With r2SCAN+rVV10, we obtain for UO2(OH)2 (P21/c) an E_form of -2.30 eV atom⁻¹. As measured, it has a formation enthalpy of -1531.4 kJ/mol (γ, monoclinic, 298.15 K).
With r2SCAN+D4, we obtain for POBr3 (Pnma) an E_form of -0.85 eV atom⁻¹. In the lab, it shows a formation enthalpy of -109.6 kcal/mol, or -0.9505 eV/atom (298 K).
Calculations on KNa(NO3)2 (R-3) with r2SCAN+rVV10 yield an E_form of -1.07 eV atom⁻¹.
With r2SCAN+rVV10, we obtain for Ni2In-type Rb2S an E_form of -1.20 eV atom⁻¹. Measurements on Rb2S (Fm-3m) find a formation enthalpy of -1.2 eV/atom (298 K).
Calculations on BaRu2O5F2 (C2) with r²SCAN yield an E_form of -1.89 eV atom⁻¹.
Calculations on Pa2As3 (P4/nmm) with r²SCAN yield an E_form of -1.10 eV atom⁻¹.
With r2SCAN+U, we obtain for Mn2OCl2 (Fddd) an E_form of -1.71 eV atom⁻¹.
Calculations on FeGa3 (P42/mnm) with GGA-PBE yield an E_form of -0.23 eV atom⁻¹. When FeGa3 (P42/mnm) is measured, the formation enthalpy is -99.2 kJ/mol (powder, 298 K, direct synthesis calorimetry).
With r²SCAN, we obtain for HfMnFe4 (F-43m) an E_form of -0.13 eV atom⁻¹.
With r²SCAN, we obtain for Ba4P2O (I4/mmm) an E_form of -1.68 eV atom⁻¹.
Calculations on LiCr2O4 (Fd-3m) with r²SCAN yield an E_form of -2.32 eV atom⁻¹.
With r2SCAN+D4, we obtain for LaTeBr (Pnma) an E_form of -2.08 eV atom⁻¹.
Calculations on Ce2Pt3Si5 (Ibam) with r²SCAN yield an E_form of -1.04 eV atom⁻¹.
With r²SCAN, we obtain for Ni2FeSe4 (Fd-3m) an E_form of -0.38 eV atom⁻¹.
Calculations on MoO(OH) (Pmn2_1) with r²SCAN yield an E_form of -1.48 eV atom⁻¹.
With r²SCAN, we obtain for LaCoPO (P4/nmm) an E_form of -2.09 eV atom⁻¹.
With r²SCAN, we obtain for CaPbN2 (R-3m) an E_form of -0.13 eV atom⁻¹.
With r²SCAN, we obtain for ThPt2Cu (Pnma) an E_form of -0.93 eV atom⁻¹.
Calculations on NbRe2Al (Fm-3m) (NM calculation) with r²SCAN yield an E_form of -0.23 eV atom⁻¹.
With r2SCAN+rVV10, we obtain for RbGdZnSe3 (Cmcm) an E_form of -1.62 eV atom⁻¹.
With r²SCAN, we obtain for HfNi3H4 (I-42m) an E_form of -0.26 eV atom⁻¹.
Calculations on InNb6S8 (P-6) with r²SCAN yield an E_form of -1.22 eV atom⁻¹.
With r2SCAN+rVV10, we obtain for BaCa(CO3)2 (R3m) an E_form of -2.43 eV atom⁻¹.
With r²SCAN, we obtain for UOs2Si2 (I4/mmm) (NM calculation) an E_form of -0.58 eV atom⁻¹.